Computed values

According to PBE+D3(BJ), wurtzite gallium(III) nitride (-1.5% isotropic strain within the (112̄0) plane) has a cell volume per atom of 11.3 A^3/atom. Measurements on unstrained GaN (P63mc) find a volume of 11.52 Å³/atom (diffraction).

At the DFT (r2SCAN) level, hcp metallic lead (No. 194) shows a K0 of 43 GPa. Experimentally, Pb (P63/mmc) has a bulk modulus of 46.63 GPa (hcp, high-pressure phase, extrapolated to zero pressure, diamond anvil XRD).